DFT results

Crystal & Symmetry & System & experiment & Functional & Result \\
\hline
W$_{8}$Co & I4/mmm & on the lattice of V8Co & - & DFT (PBEsol) & magnetization M 0.10 μB per atom \\
MnFePtNi$_{9}$ & P4mm & - & - & DFT (PBEsol) & formation enthalpy -0.07 eV/atom \\
Ba4Sr3MgGe4 & Pm & - & - & HSE06 hybrid DFT & atomic volume 34.7 A^3/atom \\
NiWAs$_{2}$ & P6$_{3}$/mmc & - & - & PET-OMat-S (machine-learned potential) & formation enthalpy -0.08 eV/atom \\
VPt$_{3}$ & P6$_{3}$/mmc & - & VPt3 (I4/mmm): formation enthalpy -110 kJ/mol, or -0.284 eV/atom (direct synthesis calorimetry at 1473 K) & r2SCAN meta-GGA & formation enthalpy -0.50 eV/atom \\
MnAu$_{3}$Al & P2$_{1}$/m & - & - & DFT (PBEsol) & formation enthalpy -0.22 eV/atom \\
Mn2Fe3Pt3 & R3m & at 12 GPa & - & MACE-MPA-0 (machine-learned potential) & atomic volume 12.8 A^3/atom \\
Cu$_{2}$CdGeTe$_{4}$ & I-42m & -1.2% biaxial strain in the (001) plane & - & SOGGA & atomic volume 27.4 A^3/atom \\